Tl3SbS3 [R3m]
functional: r2SCAN+rVV10
theoretical density: 7.13 g/cc
energy relative to competing phases: -8 meV/atom
cohesive energy (E$_{coh}$): 3.15 eV per atom

stannite Cu$_2$HgSiTe$_4$ [I-42m], temperature: 300
functional: r²SCAN
c-axis phonon thermal conductivity κ$_{ph}$ at T = 300 K (Boltzmann transport equation, r²SCAN meta-GGA): 2.18 W/(m·K)

ScSbO$_4$ [Pnc2]
functional: Boltzmann equation in r2SCAN
fraction of the phonon thermal conductivity carried by interband tunneling at 300 K (r2SCAN BTE): 1.66 %
highest-to-lowest directional ratio of lattice thermal conductivity κ$_l$ at 300 K obtained by solving the BTE with r2SCAN force constants: 1.14
smallest eigenvalue of the κ$_L$ tensor at 300 K (r2SCAN-BTE): 16.90 W/(m·K)
mean relative phonon linewidth at 300 K (BTE, r2SCAN): 0.95 %
average κ$_L$ at 300 K (BTE, r2SCAN): 18.07 W/(m·K)

SrMg(TeO$_3$)$_2$ [Pnma]
functional: DD-RSH-CAM with r2SCAN's spin-orbit coupling
computed bandgap energy: 6.27 eV

Cd$_8$SbAsP$_2$I$_4$ [C2]
functional: HISS
computed HISS band gap: 2.11 eV
computed E$_g$^dir − E$_g$ (HISS): 0.00 eV

ordered Ge$_3$Sb$_{1.5}$As$_{0.5}$ [Pm], temperature: 300
functional: Boltzmann equation in the hybrid HSE06+D3
orientationally averaged κ$_{ph}$ at T = 300 K from the BTE with HSE06 force constants: 8.48 W/(m·K)
lowest principal lattice thermal conductivity (LTC) at 300 K from an HSE06 phonon BTE calculation: 2.17 W/(m·K)
highest-to-lowest directional ratio of lattice thermal conductivity κ$_l$ at 300 K obtained by solving the BTE with HSE06: 7.41
average fractional linewidth Γ/ω at T = 300 K from the HSE06 phonon BTE: 0.56 %
relative coherence contribution to the lattice thermal conductivity at 300 K (BTE, HSE06): 0.62 %

ZnInAl$_3$As$_4$Se [Cm]
functional: HSE06
average volume per atom: 24.0 Å3/atom

TaC [P6$_3$/mmc]
functional: r²SCAN
average volume per atom: 11.1 Å3/atom
experiment: TaC (Fm-3m): volume 11.04 Å³/atom (diffraction)

(221)-oriented La$_3$AlPo$_6$ surface [Cmc2$_1$]
functional: r²SCAN
surface formation energy: 0.35 J/m²

Bi$_2$MnTiO$_6$ [R3]
functional: r²SCAN
average volume per atom: 13.1 Å3/atom

Sc$_2$Tc$_3$Ru [P6$_3$/mmc]
functional: r²SCAN
shear elastic modulus: 49 GPa
Young's modulus: 136 GPa

TlAuS [Pmma]
functional: r²SCAN
average volume per atom: 27.0 Å3/atom

PbSe2 [I4/mcm]
functional: G0W0@HSE06 with spin-orbit coupling
E$_{inv}$ (G0W0, negative for inverted bands): 1.28 eV
classification margin from one-shot GW: 1.28 eV

CaAgI$_3$ [R-3]
functional: r²SCAN
theoretical density: 4.80 g/cc
energy relative to competing phases: 45 meV/atom
cohesive energy (E$_{coh}$): 2.94 eV per atom

LiAl$_3$N$_2$O$_2$F$_{12}$ [R-3m]
functional: the Bethe-Salpeter equation for an X-ray absorption spectrum (on r2SCAN's bands)
BSE-calculated cross-section σ at the first peak of the oxygen K-edge NEXAFS spectrum: 9.47 Mb

HgTe$_6$ [C2]
functional: r2SCAN+rVV10
net magnetic moment μ: 0.00 μ_B/atom

TlBiSe2 [Fd-3m], (210) surface
functional: r²SCAN
remark: perhaps lowered by a distortion
surface formation energy: 0.25 J/m²

(010)-oriented NaSrI$_2$Br surface [Pnma]
functional: r²SCAN
remark: may be polar
surface formation energy: 0.42 J/m²

Hg2Si3O8 [P21/c]
functional: r²SCAN
bulk modulus B: 23 GPa

AlBO$_3$ [C2/m]
functional: DD-RSH-CAM
computed bandgap energy: 10.62 eV

(001)-oriented CaGeSe$_2$ surface [Pm]
functional: r2SCAN+rVV10
remark: may be polar
surface formation energy: 0.57 J/m²

CaHgO$_2$ [R-3m]
functional: r²SCAN
average volume per atom: 17.2 Å3/atom

NaNbO$_2$ [P6$_3$/mmc]
functional: r²SCAN
electronic dielectric constant: 7.78
lowest Γ-point optical vibrational wavenumber: 79 1/cm
highest zone-centre phonon wavenumber with the longitudinal-optical (LO) correction: 704 1/cm

Tl3Pt2Ir3Te10 [C2/m]
functional: r²SCAN
net magnetic moment μ: 0.00 μ_B/atom